Simulation summary

With DFT (PBE), we obtain for YScIn2N4 (space group I4/mmm) a formation energy from the elements of -0.70 eV/atom. With DFT (PBE), we obtain for PtNiGeSi (space group Pmc21) an average volume per atom of 14.7 A^3/atom. Calculations on Hf2IrAgSn2 (space group R3m, rhombohedral) (+0.8% uniaxial strain along [1-100]) with SCAN (remark: doubtful) yield an electron effective mass of 0.45 mₑ. With DFT (r2SCAN), we obtain for BaSnF4 (space group P4/nmm) (+3% uniaxial strain along [110]) a computed lowest direct bandgap of 3.768 eV. With PET-OMat-S (machine-learned potential), we obtain for Ba2MnMoSe6 (space group I4/m, tetragonal) (remark: not the ground state) an average volume per atom of 26.4 A^3/atom. Calculations on YNbSe2Te2 (space group P-6m2, hexagonal) (at 8 GPa) with r2SCAN+D3(BJ) yield a computed bandgap energy of 0.00 eV. With DFT (PBE), we obtain for Mg2GeSiN4 (space group Pc) (+1.5% uniaxial strain along [001]) a d_max from Ge to its first coordination shell of 1.884 angstrom and an average transverse strain of -0.384 %. With DFT (r2SCAN), we obtain for erbium orthovanadate (space group I-4m2, tetragonal) an electronic density of states near the Fermi level (within about 0.2 eV) of 0.861 states/eV per atom, a spin polarization near EF of -95.62 % and a max. atomic spin moment ms of 2.978 Bohr magnetons. With DFT (PBEsol), we obtain for ZrTiIr4 (space group F-43m, cubic) a unit-cell parameter a of 7.279 angstrom, a mass density of 15.64 g/cm3, a mean distance to the closest neighbouring atom of 2.718 angstrom, a shortest Ir nearest-neighbour distance of 2.568 angstrom and a d_max from Ir to its first coordination shell of 2.579 angstrom. Calculations on TiWAl6 (space group P4/mmm, tetragonal) with DFT (PBE) yield an electronic density of states near the Fermi level (within about 0.2 eV) of 0.322 states/eV per atom. With PET-OMat-S (machine-learned potential), we obtain for InGaAlP3 (space group Pmm2, orthorhombic) (remark: without LO-TO splitting) a top zone-centre optical mode of 439 1/cm. With DFT (PBE), we obtain for HfZrS4 (space group R-3m, rhombohedral) an average volume per atom of 19.4 A^3/atom. Calculations on Sr2ZrSnO6 (space group I4/m, tetragonal) with rigid-ion Morse (force field) yield an average volume per atom of 13.7 A^3/atom. With DFT (PBEsol), we obtain for BaMgOS (space group Cmcm, orthorhombic) a transverse wave speed cT in a polycrystalline solid of 2.832 km s⁻¹ and a ΘD (elastic) of 345.9 K. Calculations on Cd3S2Se (space group Cm, monoclinic) (-1.5% biaxial strain in the (100) plane) with Stillinger-Weber (force field) yield an average volume per atom of 25.2 A^3/atom. Calculations on trimanganese carbide (space group Pnma, orthorhombic) with MACE-MPA-0 (machine-learned potential) yield an average volume per atom of 9.2 A^3/atom. Calculations on alpha-BeCl2 (space group Ibam) (+4.5% uniaxial strain along [001]) with rev-vdW-DF2 yield a harmonic average of the effective mass of holes over crystal directions of 2.538 mₑ, an energy difference ΔE with respect to the unstrained lattice of 9.177 meV per atom and a uniaxial stress σ (positive in tension) of 3.152 GPa. Calculations on SnSiO4 (space group Pmn2_1, orthorhombic) (+1.2% biaxial strain in the (001) plane) with DFT (PBE) yield a d_max from Si to its first coordination shell of 1.937 angstrom and a (001) out-of-plane strain of -1.231 %. With PBE+D3(BJ), we obtain for Cd7ZnS8 (space group P3m1) (remark: doubtful: it includes the strain energy of another functional's geometry) a formation energy from the elements of -0.74 eV/atom. In experiments on unstrained AlSb (F-43m), the volume is 28.86 Å³/atom (diffraction). With DFT (r2SCAN), we obtain for wurtzite aluminum antimonide (-2.25% biaxial strain in the (10-10) plane) an average volume per atom of 28.6 A^3/atom. When unstrained Mn3Ga (D0_22, I4/mmm) is measured, the saturation moment per atom is 0.1 μB. Calculations on D022 Mn3Ga (space group I4/mmm) (+3% uniaxial strain along [100]) with DFT (PBE) yield a total magnetic moment per atom of 0.42 Bohr magnetons per atom. With MACE-MPA-0 (machine-learned potential), we obtain for La4CuAlO8 (space group C2/m, monoclinic) (+2.4% biaxial strain in the (010) plane) an average volume per atom of 14.3 A^3/atom. In experiments on ZnGeAs2 (I-42d), the volume is 22.40 Å³/atom (diffraction). With PET-OMAD-S (machine-learned potential), we obtain for zinc germanium arsenide (space group R3m, rhombohedral) an average volume per atom of 22.6 A^3/atom. With MACE-MPA-0 (machine-learned potential), we obtain for FeCo5Pt6 (space group Cmmm, orthorhombic) (+1.5% biaxial strain in the (001) plane) an average volume per atom of 13.9 A^3/atom. Calculations on 2H-silicon carbide (space group P6_3mc, hexagonal) (-0.75% uniaxial strain along [11-20]) with Tersoff (force field) yield an energy difference ΔE with respect to the unstrained lattice of 0.827 meV per atom and a uniaxial stress σ (positive in tension) of -3.412 GPa. With GFN1-xTB (tight binding), we obtain for Ga4Al2P3As3 (space group P3m1, trigonal) a lowest zone-center optical phonon frequency (negative if imaginary) of 34.61 1/cm. In experiments on CuO (C2/c) at ambient pressure, the volume is 10.13 Å³/atom (diffraction). With SevenNet-l3i5 (machine-learned potential), we obtain for copper(II) oxide (space group P6_3/mmc, hexagonal) (at 2.5 GPa) (remark: doubtful: it relaxed to a cell whose proportions differ from the given one's by over 8%) an average volume per atom of 13.1 A^3/atom. Calculations on Ga4TeSe2S (space group P3m1) (P3m1 order with 12% unlike pairs) with PET-MAD-S 1.6 (machine-learned potential) (remark: doubtful: it includes the strain energy of another functional's geometry) yield a formation energy from the elements of -0.62 eV/atom. Experimentally, BaMnSb2 (I4/mmm) has an ordered moment of 3.95 μB (for Mn, at 4 K, by neutron diffraction, on a single crystal). With PBE+U, we obtain for BaMnSb2 (space group I4/mmm, tetragonal) (at 1 GPa) a max. atomic spin moment ms of 4.357 Bohr magnetons. Calculations on CsGeI2Br (space group Pmmm, orthorhombic) with DFT (PBE) yield a unit-cell parameter a of 4.478 angstrom, a lattice constant b of 5.527 angstrom, a cell length c of 8.206 angstrom, a mass density of 4.409 g/cm3, a mean distance to the closest neighbouring atom of 3.150 angstrom and a shortest I nearest-neighbour distance of 3.071 angstrom. With GFN1-xTB (tight binding), we obtain for ZrSi6C7 (space group R3m, rhombohedral) a computed bandgap energy of 0.93 eV. Calculations on GeZn2O3 (space group C2, monoclinic) with DFT (PBE) yield a mass density of 5.433 g/cm3, a mean distance to the closest neighbouring atom of 1.936 angstrom, a unit-cell parameter a of 10.55 angstrom, a lattice constant b of 4.535 angstrom, a cell length c of 6.455 angstrom and a lattice angle β of the conventional cell of 95.46 degrees.